| crystal | symmetry | system | theory | remark | volume [Å³/atom] | measured |
|---|---|---|---|---|---|---|
| Bi3InS6 | R3m | at 0.5 GPa | r2SCAN+D3(BJ) | - | 24.7 | - |
| Ta2SnO6 | C2/m | -1.6% biaxial strain in the (001) plane | DFT (PBEsol) | - | 14.1 | unstrained Ta2SnO6 (Cc): volume 12.85 Å³/atom (diffraction) |
| NpZn3 | Pm-3m | - | optPBE-vdW | not the ground state | 20.2 | - |
| Hf4WC2N3 | I4mm | - | SevenNet-l3i5 (machine-learned potential) | - | 11.7 | - |
| trigonal LaScAg2Cd2P4 | P3m1 | - | DFT (PBEsol) | - | 20.2 | - |
| monoclinic SnSbSe2 | P21/m | (001) plane strained biaxially by -1.5% | DFT (PBEsol) | - | 25.9 | - |
| triclinic C18H16Cl2N4Pd | P-1 | at 2 GPa | r2SCAN+D3(BJ) | - | 9.2 | C18H16Cl2N4Pd (P-1) at ambient pressure: volume 10.83 Å³/atom (293 K, diffraction) |
| wurtzite MnS | - | at 6 GPa | SevenNet-0 (machine-learned potential) | not the ground state | 13.7 | MnS (F-43m) at ambient pressure: volume 21.95 Å³/atom (diffraction) |
| monoclinic Sr6AsP2At3 | C2/m | -2% [100] uniaxial strain | r2SCAN meta-GGA | - | 36.2 | - |
| tetragonal La2Ir3CuAl4 | P-4m2 | - | PET-OMat-S (machine-learned potential) | - | 19.1 | - |
| tetragonal ScV2Si4 | I4/mmm | at 8 GPa | r2SCAN meta-GGA | - | 13.1 | - |
| tetragonal ZrRhAl5 | P4/mmm | (100) plane strained biaxially by -1.6% | DFT-LDA | - | 16.0 | - |
| trigonal Ga2Al4N3As3 | P3m1 | - | DFT (PBEsol) | - | 16.3 | - |
| orthorhombic HfMo5 | Cmmm | - | SevenNet-l3i5 (machine-learned potential) | - | 16.6 | - |
| rhombohedral Li6Si | R-3m | - | r2SCAN meta-GGA | - | 16.6 | - |
| monoclinic SbGaO3 | Cm | - | MACE-MPA-0 (machine-learned potential) | - | 14.0 | - |
| trigonal Sr3Ga3Ge2TaO14 | P321 | (0001) plane strained biaxially by +1% | r2SCAN meta-GGA | - | 13.8 | - |
| tetragonal Hf2FeMg | P4/mmm | - | DFT (PBEsol) | - | 18.5 | - |
| Ni5AgCu4Bi2 | Cm | - | HSE06 hybrid DFT | - | 13.8 | - |
| Sr2Ti2Sb2OF2 | I4/mmm | +1% biaxial strain in the (001) plane | optB88-vdW | - | 20.2 | - |
| CsCl-type PdIn | - | (111) plane strained biaxially by +1.5% | PET-OMAD-S (machine-learned potential) | - | 17.4 | - |
| cubic AuPbAs | P213 | - | PET-OMAD-S (machine-learned potential) | - | 23.3 | - |
| zinc-blende HgS | - | -1.2% [111] uniaxial strain | Stillinger-Weber (force field) | - | 25.0 | unstrained HgS (F-43m): volume 25.05 Å³/atom (diffraction) |
| Y3C2 | R-3m | at 1 GPa | PET-OMAD-S (machine-learned potential) | - | 20.3 | - |
| orthorhombic Mo2RhPt | Cmmm | - | MACE-MPA-0 (machine-learned potential) | - | 15.1 | - |
| Sr2Au6In | Fm-3m | - | PET-MAD-S 1.6 (machine-learned potential) | - | 23.9 | - |
| Ti3NiS6 | R-3 | - | PET-MAD-S 1.6 (machine-learned potential) | - | 16.9 | volume 16.95 Å³/atom (diffraction) |
| Mn2CuGe | P4/mmm | spins parallel | r2SCAN meta-GGA | doubtful | 13.2 | - |
| tetragonal Mo2Ag2CuAl3 | P4mm | - | HISS | - | 15.1 | - |
| Sc6Pd2Ga3Sn | I4mm | - | HSE06 hybrid DFT | - | 19.3 | - |
| layered perovskite Ca3Ti2O7 | - | (001) plane strained biaxially by +1.5% | PET-OMAD-S (machine-learned potential) | - | 11.9 | - |
| tetragonal MgScAl6 | P4/mmm | (001) plane strained biaxially by +1% | PET-OMAD-S (machine-learned potential) | - | 17.4 | - |